DFT results

Calculations on tetragonal TaAs (tantalum arsenide) (I4_1md) with DFT (LDA) yield a bulk modulus of 199 GPa.

With DFT-PBE, we obtain for monoclinic MgZn3Cd2O6 (Cm) (-1% (100) biaxial strain) a mean electron effective mass of 0.13 m_e.

Calculations on monoclinic W2Mo5 (C2/m) with SevenNet-l3i5 (machine-learned potential) yield a volume of 16.0 Å³/atom.

With GLLB-SC, we obtain for tetragonal AlTaO4 (aluminum tantalate) (P-4m2) a calculated smallest direct gap of 5.305 eV.

Calculations on orthorhombic H2SeO4 (P2_12_12_1) with r2SCAN+D3(BJ) yield a lattice constant a of 4.567 Å, a lattice constant b of 8.073 Å, a lattice constant c of 8.221 Å, a density of 3.177 g/cm³ and a mean distance to the nearest neighbour of 1.260 Å. In the lab, H2SeO4 (P212121) shows a = 4.623, b = 8.181, c = 8.542 Å (diffraction, on the paper's own axes) and a density of 2.9508 g/cm³ (288 K).

With PET-OMat-S (machine-learned potential), we obtain for monoclinic Mg3ZnS4 (C2/m) a volume of 17.6 Å³/atom.

With PET-MAD-S 1.6 (machine-learned potential), we obtain for zinc-blende SiSn (remark: without LO-TO splitting) a highest zone-center phonon frequency of 337 cm-1.

With DFT-PBEsol, we obtain for orthorhombic V2TaNbO8 (Imm2) (spin polarisation off) (remark: doubtful) an energy relative to the ferromagnetic start of 252.5 meV per V atom.

Calculations on hexagonal ZrRuSi (P-62m) (+4.5% shear, axes [1-100] and [11-20]) with DFT-PBE yield a density of states within about 0.2 eV of the Fermi level of 0.448 states/eV per atom.

With rev-vdW-DF2, we obtain for hexagonal GaN (gallium nitride) (P6_3/mmc) a volume of 15.8 Å³/atom. In experiments on GaN (P63mc), the volume is 11.52 Å³/atom (diffraction).

Calculations on Ge2Si (Cmcm) with PET-OMAD-S (machine-learned potential) yield a shear modulus (Hill average) of 44.76 GPa and a Young's modulus (Hill average) of 111.2 GPa.

Calculations on rhombohedral Ag2SiTeO6 (R3) (+3.6% (0001) biaxial strain) with DFT (LDA) yield a mean in-plane stress, positive in tension of 9.389 GPa.

With DFT-PBEsol, we obtain for a 2D sheet of PbCl2 (lead chloride) (ε_biax = +3% in plane) an ionization energy of 7.19 eV.

With DFT-PBE, we obtain for a sheet of SnBrI (on the lattice of PbBrI) a calculated band gap of 2.10 eV.

With DFT (r2SCAN), we obtain for hcp technetium a density of states within about 0.2 eV of the Fermi level of 0.911 states/eV per atom and a mean Fermi velocity of 5.309 10⁵ m/s.

Calculations on W3MoSe4Te4 (P3m1) (-3% biaxial strain in the (0001) plane, other dimensions held) with rev-vdW-DF2 yield a calculated band gap of 0.43 eV.

With PET-OMat-S (machine-learned potential), we obtain for Mo2S3 (P21/m) (-2.4% biaxial strain in the (100) plane) an energy relative to the unstrained cell of 11.39 meV/atom and a mean in-plane stress, positive in tension of -4.866 GPa.

Calculations on AlN (F-43m) (+2% biaxial strain in the (111) plane, other dimensions held) with PW91 yield a lowest optical phonon at the zone centre (negative if imaginary) of 595.7 cm⁻¹, a mean electronic relative permittivity of 4.673, a long-wavelength refractive index (mean over directions) of 2.162 and a birefringence (extraordinary less ordinary index) of -0.017. Experiment gives unstrained AlN (P63mc) a refractive index of 2.1. Experiment gives unstrained AlN (zinc blende, F-43m) an electronic permittivity of 4.2.

Calculations on tetragonal Ca2TiCrO6 (P4/mmm) with SCAN (remark: doubtful: it includes the strain energy of another functional's geometry) yield a formation energy of -3.08 eV/atom.

Calculations on 1T-SnSSe with rev-vdW-DF2 yield a calculated band gap of 0.54 eV. When SnSSe (alloy, P-3m1) is measured, the band gap is 1.59 eV (nanostructure, diffuse reflectance).

With PET-OMAD-S+D3(BJ) (machine-learned potential), we obtain for a 2D sheet of InS (indium monosulfide) (uniaxially strained in-plane by +1.6%, normal to a shortest lattice vector) an energy relative to the unstrained cell of 1.282 meV/atom and a uniaxial stress, positive in tension of 0.822 N/m.

Calculations on tetragonal ScP2S4I (P4/mmm) with DFT-PBEsol yield a volume of 24.1 Å³/atom.

With DFT-PBE, we obtain for Ba2AuSbS4 (Pmmm) (at 1.5 GPa) a density of states within about 0.2 eV of the Fermi level of 0.313 states/eV per atom.

With DFT (r2SCAN), we obtain for tetragonal Hf3Zr2O10 (I4/mmm) (+3% (001) biaxial strain) a mean in-plane stress, positive in tension of 17.92 GPa.